First-principles data

B4Co5Mg2 (Fmmm); r2SCAN; compression modulus 182 GPa
O7P2V (P21); r2SCAN+U; compression modulus 71 GPa
Cd4MgS5 (I-4); r2SCAN+U; compression modulus 60 GPa
BiKO2 (C2/c); r2SCAN; compression modulus 32 GPa
MnOs (Pmma); r2SCAN; compression modulus 209 GPa
Ti3Re2Ga (P4/mmm); r2SCAN; compression modulus 188 GPa
titanium monoselenide (P-6m2); r2SCAN; compression modulus 123 GPa
NaBeAsO4 (I-4); r2SCAN; compression modulus 65 GPa
Li2SiSe3 (Cmc21); r2SCAN; compression modulus 32 GPa
LaPt2GaSi (P4/nmm); r2SCAN; compression modulus 142 GPa
CdO3V (Pnma); r2SCAN; compression modulus 94 GPa
BrCa6H2N3 (P-3m1); r2SCAN; compression modulus 57 GPa
Ta2V3B6 (Cmmm); r2SCAN; compression modulus 291 GPa
MoO5P (Cc); r2SCAN+U; compression modulus 65 GPa
Ti3Tl (I4/mmm); r2SCAN; compression modulus 107 GPa
AgInSnS4 (Imma); r2SCAN; compression modulus 71 GPa
orthorhombic calcium titanate (Pnma); r2SCAN; compression modulus 191 GPa [experiment: bulk modulus = 177 GPa (perovskite, adiabatic)]
CaTh3N4 (Cmmm); r2SCAN+rVV10; compression modulus 162 GPa
Co2PS3 (P21); r2SCAN; compression modulus 135 GPa
B6Cr2Y (Immm), ISPIN = 1; r2SCAN; compression modulus 244 GPa
SnTe4Zr (Cmc21); r2SCAN+rVV10; compression modulus 26 GPa
GaNiTa4 (P4/nbm); r2SCAN; compression modulus 211 GPa
Ca2Mn3O8 (C2/m); r2SCAN+U; compression modulus 144 GPa [experiment: bulk modulus = 130 GPa (monoclinic layered, 120 K, high-pressure neutron powder diffraction)]
alpha-lithium oxide; r2SCAN+rVV10; compression modulus 89 GPa [experiment: bulk modulus = 90 GPa (anti-fluorite)]